Calculated properties

- Zr₂Sc₄VTe₂ (zirconium scandium vanadium telluride) (space group Amm2): PET-MAD-S 1.6 (machine-learned potential) bulk modulus 70 GPa
- 4H-SeZn, (10-10) surface, film thickness 3.5 Å: r²SCAN ionization energy 6.00 eV; vs lab value: SeZn (F-43m): ionisation energy = 6.7 eV (approximate value)
- SrHg intermetallic (space group Pm-3m): GGA-PBE lattice constant a 4.017 Å, density 7.383 g/cm³, mean distance to the nearest neighbour 3.479 Å, mean distance from Hg to its 8 nearest neighbours 3.479 Å; vs lab value: a = 3.955 Å
- Ge4SOSeTe (space group Pm): GGA-PBE (remark: doubtful: it includes the strain energy of another functional's geometry) energy of mixing from Ge4S2SeTe and Ge4O2SeTe in the Pm structure 32.90 meV/atom
- B2AsSb (space group R3m), (11-20) surface, 7.1 Å film: HSE electron affinity 4.36 eV
- ordered TiSi₀.₅Ge₀.₅ (space group C2/m): DFT-LDA (remark: doubtful: it includes the strain energy of another functional's geometry) formation energy -0.58 eV per atom
- Al₃AsP₂ (space group P3m1), (11-20) surface, film thickness 5.9 Å: AM05 (remark: doubtful: it includes the strain energy of another functional's geometry) surface energy 0.94 J/m²
- TaMoSe₄ (tantalum molybdenum selenide) (space group Cm), free-standing 2D crystal, 2 ML: rev-vdW-DF2 density of states within about 0.2 eV of the Fermi level 0.610 states/eV per atom
- PbSn₄Se₅ (lead tin selenide) (space group I4/mmm), Se-site Cl (next to 4 Pb and 2 Sn), x_Cl = 20%: r²SCAN lattice constant a 4.295 Å, lattice constant c 30.54 Å, mean distance from the doped site to its 6 nearest neighbours 3.110 Å, change in volume per atom 1.726 %
- AuBe5-type Ni₅Zr (space group F-43m), neutral vacancy on the Ni sublattice (16-fold site), cell size N_atoms = 24: GGA-PBE net spin moment of the cell 0.566 μB, largest spin moment on one atom 0.099 μB
- Sb2S3 (space group C2/m), sheet, 2 layers: HSE06@PBE ionization energy 6.25 eV
- ordered Mg₀.₅Zn₀.₅O (space group P4/mmm), (110) surface, film thickness 8.5 Å: PBE+D3 electron affinity 2.95 eV
- Ca₂ClN (space group P-3m1), (11-20) surface, film thickness 7.2 Å: HSE06@PBE computed smallest direct gap 1.794 eV
- ordered Hf₀.₅Zr₀.₅Cl₄ (space group P2): r²SCAN+rVV10 (remark: doubtful: it includes the strain energy of another functional's geometry) formation energy -2.16 eV per atom
- MnFe₂Co₂ intermetallic (space group C2/m), (001) surface, film thickness 13.3 Å: GGA-PBEsol mean distance to the nearest neighbour 2.383 Å, distance between the film's outermost nuclei 12.19 Å, shortest distance between two atoms 2.311 Å
- Al₂NP (space group R3m), neutral vacancy on the N sublattice, supercell size: 28 atoms, reference: pure elements: r²SCAN formation energy 4.02 eV
- ScNi₂ intermetallic (space group Fd-3m), Sc-site Ta, 1 of 8 replaced: DFT-LDA density of states within about 0.4 eV of the Fermi level 0.869 states/eV per atom
- CN₂Ti₃ (space group P-3m1), (10-10) surface, film thickness 7.8 Å: GGA-PBEsol work function 3.90 eV
- Sn₆MgZnO₈ (tin magnesium zinc oxide) (space group P1): GGA-PBEsol density 5.648 g/cm³, mean distance to the nearest neighbour 2.091 Å, lattice constant a 5.942 Å, lattice constant b 5.990 Å, lattice constant c 7.902 Å, mean distance from Zn to its 4 nearest neighbours 2.002 Å
- ordered Mg₀.₂₅Cd₀.₇₅O (space group Amm2): HSE06@PBE computed band gap 1.63 eV
- Co₄Ge₃HfSiZr (space group Amm2): GGA-PBEsol computed band gap 0.00 eV
- Sm (space group P6₃/mmc): GGA-PBE volume 38.6 Å³ per atom; vs lab value: volume = 33.79 Å³/atom (diffraction)
- Ga3Te2Se, sheet: GGA-PBEsol electron affinity 3.59 eV
- Sn3SSe3Te2, As substituting for Se (site 3 of 3) in a sheet, 16.7% As: r²SCAN (remark: doubtful: the k-mesh, or the interpolation on it, may be too coarse) work function 5.73 eV